DFT results

With PBE+D3(BJ), we obtain for cubic calcium (Ca) in Im3̄m a volume per atom of 41.7 Å³ per atom. In experiments on Ca (Fm-3m), the volume is 43.93 Å³/atom (298 K, diffraction).
With PBE, we obtain for PtPd2NiGe4 in Pm a volume per atom of 16.0 Å³ per atom.
With non-SCC DFTB (tight binding), we obtain for SiO2 in Cc a volume per atom of 14.3 Å³ per atom. When it is measured, the volume is 14.74 Å³/atom (diffraction).
With PET-MAD-S 1.6 (machine-learned potential), we obtain for trigonal N3 Nb1 Zr2 in P3̄m1 (-1% isotropic strain within the (0001) plane) a volume per atom of 11.6 Å³ per atom.
With PBEsol, we obtain for tetragonal Ba2 O6 Pb1 Zr1 in P4/mmm (+1.2% isotropic strain within the (001) plane) a volume per atom of 15.3 Å³ per atom.
Calculations on orthorhombic Ge4 Ta1 W1 in Cmmm with PET-OMAD-S (machine-learned potential) yield a volume per atom of 15.4 Å³ per atom.
With EAM (force field), we obtain for trigonal Co1 Cu1 Pt1 in P3m1 (+3% isotropic strain within the (0001) plane) a volume per atom of 12.8 Å³ per atom.
With SevenNet-0 (machine-learned potential), we obtain for orthorhombic ordered In₀.₇₅Al₀.₂₅Sb₀.₇₅As₀.₂₅ in Pmmm (uniaxial [100] strain of -0.8%) a volume per atom of 26.5 Å³ per atom.
Calculations on CrMoN2 in P63/mmc with PBE (remark: doubtful) yield a volume per atom of 9.2 Å³ per atom.
Calculations on SnGeS4 in P-3m1 with r²SCAN+rVV10 yield a volume per atom of 21.4 Å³ per atom.
Calculations on orthorhombic C2 Hf1 N6 Nb7 in Pmm2 (pressurized to 5 GPa) with PBE yield a volume per atom of 10.9 Å³ per atom.
Calculations on orthorhombic ordered Ta₀.₅Nb₀.₅P in Imm2 with WC yield a volume per atom of 15.6 Å³ per atom.